Calculated properties

## orthorhombic Sr₂HfS₄ (space group Pbam, No. 55)
r2SCAN meta-GGA results
remark: without LO-TO splitting
highest Γ-point phonon frequency: 337 cm⁻¹

## tetragonal CdY₂Ag (space group P4/mmm, No. 123), +2.4% biaxial strain in the (001) plane
r2SCAN meta-GGA results
average volume per atom: 25.5 Å^3/atom

## orthorhombic Mo₂IrRh (space group Cmmm, No. 65)
DFT (PBEsol) results
min. optical phonon freq. at Γ (imag. as negative): 114.6 cm⁻¹
electron-phonon coupling strength λ: 0.344
conduction-electron mean free path at 300 K: 13.26 nm

## tetragonal AgPN₂ (space group I-42d, No. 122)
TM results
harmonic mean of the directional hole effective masses: 1.295 m_0

## cubic Sc₄PSe₃ (space group Pm-3m, No. 221), +1% biaxial strain in the (111) plane
PET-OMAD-S (machine-learned potential) results
average volume per atom: 19.4 Å^3/atom

## orthorhombic AuIn₄ (space group Ccce, No. 68)
r2SCAN meta-GGA results
average volume per atom: 24.9 Å^3/atom

## monoclinic K₂PbSSe (space group P2₁/m, No. 11)
HSE06 hybrid DFT results
calculated E_gap: 1.75 eV

## tetragonal CaHfPt₂ (space group P4/mmm, No. 123)
PET-OMat-S (machine-learned potential) results
Voigt–Reuss–Hill shear modulus: 37.59 GPa
E_Hill: 100.2 GPa
c11: 152.5 GPa
c12: 94.69 GPa
c13: 66.84 GPa
c33: 142.5 GPa

## tetragonal HfZrSi₂O₈ (space group I-4, No. 82), -2.4% biaxial strain in the (001) plane
r2SCAN meta-GGA results
remark: without LO-TO splitting
highest Γ-point phonon frequency: 941 cm⁻¹
experimental value: unstrained HfZrSi2O8 (alloy, I41/amd): highest zone-centre phonon 1014 cm⁻¹ (Raman spectroscopy)

## tetragonal LaScP₂ (space group P4/mmm, No. 123)
HSE06 hybrid DFT results
average volume per atom: 23.6 Å^3/atom

## LaYW2N6 (space group Amm2)
r2SCAN meta-GGA results
formation energy: -1.15 eV atom⁻¹

## monoclinic Cd₂Hg₄SeS₅ (space group Cm, No. 8)
r2SCAN meta-GGA results
average volume per atom: 26.4 Å^3/atom

## tetragonal Ba₃Sc₂S₆ (space group I4/mmm, No. 139), on the lattice of Ba3Lu2S6
r2SCAN-L results
calculated minimum direct band gap: 1.473 eV

## Bi3Sb3WO12 (space group R3)
r2SCAN+D3(BJ) results
harmonic mean of the directional hole effective masses: 1.192 m_0
highest zone-center phonon frequency of the computed cell: 847.8 cm⁻¹
ΔH_mix relative to Bi₆WO₁₂ (R-3) and Sb₆WO₁₂ (R-3): 8.356 meV per atom

## trigonal Pd₂In₃ (space group P-3m1, No. 164), +1.2% uniaxial strain along [0001]
MACE-MPA-0 (machine-learned potential) results
remark: without LO-TO splitting
highest Γ-point phonon frequency: 159 cm⁻¹

## triclinic InGaSb₂O₈ (space group P-1, No. 2)
DFT (PBEsol) results
average volume per atom: 11.6 Å^3/atom

## 3R-gallium selenide, -0.8% uniaxial strain along [11-20]
rVV10 results
E(ε) − E(0): 0.401 meV per atom
tension-positive uniaxial stress: -0.630 GPa

## tetragonal Ti₂NbSb (space group P4/mmm, No. 123)
r2SCAN meta-GGA results
density of states N(E) averaged over approximately EF ± 0.2 eV: 0.729 states/eV per atom
mean magnitude of the group velocity on the Fermi surface: 3.415 10⁵ m/s
unscreened plasma energy averaged over polarisation directions: 3.877 eV
basal-plane Drude plasma energy ħω_p: 3.616 eV
ħω_p,c: 4.353 eV
product of resistivity and electron mean free path, averaged over directions: 13.42 10⁻¹⁶ Ω m²

## rhombohedral Ir₂NiAg₂ (space group R-3m, No. 166)
r2SCAN meta-GGA results
calculated density: 14.95 g cm⁻³
average nearest-neighbor distance: 2.667 Å
lattice parameter a: 2.734 Å
lattice parameter c: 33.91 Å
⟨d⟩ from the Ag site to its 12 NNs: 2.759 Å

## Al3As2Sb (space group P3m1)
SCAN results
average volume per atom: 24.9 Å^3/atom

## orthorhombic HfAgInSn (space group Pmmm, No. 47)
HSE06 hybrid DFT results
remark: doubtful: it includes the strain energy of another functional's geometry
formation energy: -0.15 eV atom⁻¹

## orthorhombic GeSi₂ (space group Imma, No. 74), +1% uniaxial strain along [010]
revTPSS results
E(ε) − E(0): 0.942 meV per atom
tension-positive uniaxial stress: 1.450 GPa

## monoclinic Cd₃SSeTe (space group Cm, No. 8)
SevenNet-0 (machine-learned potential) results
average volume per atom: 30.6 Å^3/atom

## zinc-blende CdS (space group F-43m), +4.5% shear strain between [110] and [001]
TASK results
calculated minimum direct band gap: 2.448 eV
experimental value: unstrained CdS (sphalerite, F-43m): band gap 2.42 eV (298 K)

## hexagonal BaMgPH (space group P6₃mc, No. 186)
HISS results
calculated E_gap: 2.13 eV

## trigonal Ga₂AlN₂Sb (space group P3m1, No. 156)
WC results
remark: doubtful: it includes the strain energy of another functional's geometry
formation energy: -0.45 eV atom⁻¹

## rhombohedral InAl₄N₄As (space group R3m, No. 160)
HSE06 hybrid DFT results
average volume per atom: 13.4 Å^3/atom

## monoclinic gallium(III) telluride (Ga₂Te₃) (space group C2/m, No. 12)
r2SCAN+D3(BJ) results
average bond length from Te to its 3 closest atoms: 2.713 Å

## wurtzite beryllium oxide, +1.5% biaxial strain in the (11-20) plane
PET-MAD-S 1.6+D3(BJ) (machine-learned potential) results
E(ε) − E(0): 4.695 meV per atom
mean in-plane normal stress in the tension-positive convention: 7.369 GPa

## orthorhombic Hf₃NbNi₂ (space group Fmm2, No. 42)
DFT (PBEsol) results
θD from the mean sound velocity: 231.8 K

## tetragonal SnSi₂ (space group I4₁/amd, No. 141), +1.6% biaxial strain in the (110) plane
r2SCAN+SOC results
remark: doubtful: the gap is so narrow that the bands may be crossed or inverted
calculated minimum direct band gap: 0.128 eV

## tetragonal ordered Cu₄Sn₀.₅Si₀.₅ (space group P4/m, No. 83)
MACE-MPA-0 (machine-learned potential) results
bulk modulus: 126 GPa